Within PBEsol, ZrTe$_{2}$ (zirconium(IV) telluride) [Fd-3m] is found to have a formation energy of -0.85 eV/atom. Experimentally, ZrTe2 (P-3m1) has a formation enthalpy of -294.1 kJ/mol (powder, 298.15 K, fluorine combustion calorimetry).
CoCu2Al [R-3m] was studied in PBEsol, where its formation energy equals 0.07 eV/atom.
Within MACE-MPA-0 (machine-learned potential), InGa$_{2}$BN$_{4}$ [Cm] is found to have a formation energy of -0.25 eV/atom.
NiAgIn4 [I422] was studied in r2SCAN, where its formation energy equals -0.04 eV/atom.
Ti5NbC3N3 [P3m1] was studied in PBEsol (remark: doubtful: it includes the strain energy of another functional's geometry), where its formation energy equals -1.38 eV/atom.
Within r2SCAN, TiTaSi4 [Amm2] (remark: doubtful: it includes the strain energy of another functional's geometry) is found to have a formation energy of -0.40 eV/atom.
Within LDA, Sr2HfNbO6 [P4/mmm] (remark: doubtful: it includes the strain energy of another functional's geometry) is found to have a formation energy of -3.45 eV/atom.
Co$_{3}$Ag$_{3}$Sn$_{2}$ [R-3m] was studied in LDA (remark: doubtful: it includes the strain energy of another functional's geometry), where its formation energy equals 0.17 eV/atom.
Within PBE, SrLaGaO$_{4}$ (strontium lanthanum gallate) [I4mm] is found to have a formation energy of -2.72 eV/atom.
Within MACE-MPA-0 (machine-learned potential), CrMoC$_{2}$ [P4/mmm] is found to have a formation energy of 0.17 eV/atom.
Within SevenNet-l3i5 (machine-learned potential), CdPtCl$_{6}$ [R-3] is found to have a formation energy of -0.65 eV/atom.
ordered Na$_{0.5}$Li$_{2.5}$Sb [P3m1] was studied in PBEsol, where its formation energy equals -0.59 eV/atom.
Sn$_{2}$GePb$_{5}$ [Pmm2] was studied in PET-OMAD-S (machine-learned potential), where its formation energy equals 0.21 eV/atom.
BaTaPO$_{2}$ [P4/mmm] was studied in r2SCAN, where its formation energy equals -2.16 eV/atom.
Within MACE-MPA-0 (machine-learned potential), Ti$_{2}$SnO$_{6}$ [C222] is found to have a formation energy of -2.60 eV/atom.
Al$_{2}$NP [Amm2] was studied in rVV10, where its formation energy equals -0.41 eV/atom.
Within PBEsol, Pb$_{2}$TiSnO$_{6}$ [P4/mmm] is found to have a formation energy of -1.92 eV/atom.
GeSiO$_{3}$ [Amm2] was studied in PBE, where its formation energy equals -1.87 eV/atom.
Within PBEsol, RuIr [P-6m2] is found to have a formation energy of -0.03 eV/atom.
Within PBE, WMoO6 [P4/mmm] is found to have a formation energy of -2.01 eV/atom.
Within r²SCAN+rVV10, PtPdNiSi$_{6}$ [Imm2] (remark: doubtful: it includes the strain energy of another functional's geometry) is found to have a formation energy of -0.30 eV/atom.
ordered Hf$_{0.5}$Zr$_{0.5}$N [P4/mmm] was studied in revPBE (remark: doubtful: it includes the strain energy of another functional's geometry), where its formation energy equals -1.56 eV/atom.
Within PBE, ScMnCo [Amm2] (remark: doubtful) is found to have a formation energy of -0.27 eV/atom.
Within PBEsol, GaAlPBi [Pmm2] is found to have a formation energy of -0.09 eV/atom.